Computed values

At the HSE level, Sr2MnZnO2S2 (Cm) shows a V/N of 19.7 Å³/atom.

At the HSE level, Ga6AlAsSb6 (Imm2) (-1% uniaxial strain along [100]) shows a V/N of 27.9 Å³/atom.

According to GGA-PBEsol, MgAuPd2 (P4/mmm) has a V/N of 15.5 Å³/atom.

Measurements on CdSe (P63mc) find a volume of 28.05 Å³/atom (diffraction). According to SOGGA, CdSe (P3121) has a V/N of 23.7 Å³/atom.

According to GGA-PBEsol, AgCuSb2 (Amm2) has a V/N of 22.8 Å³/atom.

According to GGA-PBEsol, HfFe5 (Cmmm) has a V/N of 12.3 Å³/atom.

According to r²SCAN+D3(BJ)-ATM, Cs2TaOF5 (I4mm) has a V/N of 21.3 Å³/atom.

As measured, GeSe (Pnma) has a volume of 22.91 Å³/atom (diffraction). According to rVV10, GeSe (P3m1) (remark: doubtful: it relaxed to a cell whose proportions differ from the given one's by over 8%) has a V/N of 27.1 Å³/atom.

According to MS-PBEl, Cu5AgSi (P4/mmm) has a V/N of 13.3 Å³/atom.

According to GGA-PBEsol, BaMnGa2Ge (P4/mmm) ((100) in-plane biaxial strain of +2.4%) has a V/N of 21.2 Å³/atom.

According to SCAN, Hf3NbC4 (P4/mmm) has a V/N of 12.0 Å³/atom.

Measurements on unstrained TaIrSi (Pnma) find a volume of 14.64 Å³/atom (diffraction). According to TPSS, TaIrSi (F-43m) ((001) in-plane biaxial strain of -2.25%) has a V/N of 17.0 Å³/atom.